Simulation summary

1. ordered ZnS₀.₅Se₀.₅ in #160, pressure: 2 GPa: HSE06@PBE calculated bandgap energy 2.7 eV
2. In₃Au₃Co₂ in #156, +1.5% [0001] uniaxial strain: DFT (LDA) calculated bandgap energy 0.0 eV
3. defect chalcopyrite cadmium gallium telluride, -2% equibiaxial strain in (100): PW91 calculated bandgap energy 1.2 eV
4. TaSbO5 in I4mm, at 20 GPa: PBE0 calculated bandgap energy 3.7 eV
5. Al₃As₂Sb in #119, -1.5% [001] uniaxial strain: AM05 calculated bandgap energy 1.1 eV
6. K2MgH4 in I4/mmm: AM05 calculated bandgap energy 3.4 eV
7. PtTlCsCl₃Br₃ in #160: DFT (r2SCAN) calculated bandgap energy 1.8 eV
8. HfSeTe, 2D sheet: PW91 calculated bandgap energy 0.2 eV
9. cristobalite-like boron orthophosphate: GW (G0W0 from PBE) calculated bandgap energy 10.4 eV
10. CuLuAsI in #156: hybrid DFT (HSE06) calculated bandgap energy 2.0 eV
11. ordered Sn₀.₅Ge₀.₂₅Si₀.₂₅ in #115, +0.5% equibiaxial strain in (001): DFT-PBEsol calculated bandgap energy 0.0 eV
12. CdHgTe2 in P-4m2, +1% uniaxial strain along [100]: DFT-PBEsol calculated bandgap energy 0.0 eV
13. HgCdPCl in #25: HSE06@PBE calculated bandgap energy 1.6 eV
14. ordered PbZr₀.₅Ti₀.₅O₃ in #123, pressure: 3 GPa: hybrid DFT (HSE06) calculated bandgap energy 2.8 eV
15. ScGe₂SbTe₅ in #156, -1% [112̄0] uniaxial strain: r2SCAN+rVV10 calculated bandgap energy 0.3 eV
16. AlTlSSe in #160, under biaxial strain of +2.25% in the (0001) plane, other dimensions fixed: DFT-PBE calculated bandgap energy 0.0 eV
17. cubic perovskite CaSnO3 in Pm-3m: PW91 calculated bandgap energy 1.3 eV; vs measured: CaSnO3 (orthorhombic perovskite): band gap = 4.4 eV
18. rhombohedral barium metatitanate, +1.6% equibiaxial strain in (101̄0): GW (G0W0 from PBE) calculated bandgap energy 4.3 eV; vs measured: BaTiO3 (P4mm): band gap = 3.3 eV (n-type)
19. ReMoS₄ in #187: PBE+D3(BJ) calculated bandgap energy 0.0 eV
20. TiAl₂BaO₆ in #123, at the lattice parameters of BaAl₂HfO₆: hybrid DFT (HSE06) calculated bandgap energy 1.3 eV
21. ordered PbS₀.₅Se₀.₅ in #166, +1% equibiaxial strain in (0001): HSE06@PBE calculated bandgap energy 0.5 eV; vs measured: unstrained PbS0.5Se0.5 (alloy, Fm-3m): band gap = 0.33 eV (300 K)
22. NaSnO3 in P4mm: MS2 calculated bandgap energy 0.0 eV
23. FeCoNi in P3m1, +1.5% biaxial strain in the (0001) plane, other dimensions held: DFT (LDA) calculated bandgap energy 0.0 eV
24. HgZnSSe in P3m1, -3.6% biaxial strain in the (10-10) plane, other dimensions held: DFT-PBEsol (remark: doubtful: the gap is so narrow that the bands may be crossed or inverted) calculated bandgap energy 0.1 eV
25. BiAsSeTe₂ in #160: hybrid DFT (HSE06) calculated bandgap energy 0.2 eV
26. ordered Ge₀.₃₇₅Si₀.₆₂₅ in #8, +1.5% equibiaxial strain in (100): DFT-PBE calculated bandgap energy 0.2 eV
27. BaSeO3 in P21/m, on the lattice of SrSeO3: HSEsol calculated bandgap energy 4.9 eV
28. Cd3HgZnSe5 in Cm: DFT (r2SCAN) calculated bandgap energy 0.7 eV
29. Ti₂LaKO₆ in #121: hybrid DFT (HSE06) calculated bandgap energy 3.4 eV
30. AsSbSTe₂ in #160: HSE06@PBE (remark: doubtful: the step to a band edge, which was taken from another method's bands, may not hold here) calculated bandgap energy 0.4 eV
31. B2 rubidium iodide, pressure: 1 GPa: DFT-PBEsol calculated bandgap energy 3.6 eV; vs measured: RbI (rocksalt, Fm-3m) at ambient pressure: band gap = 6.0 eV (80 K, direct, Γ15(3/2)-Γ1 interband threshold, optical absorption)
32. Ni₂Sc₂N₃I₃ in #187: HSEsol calculated bandgap energy 0.0 eV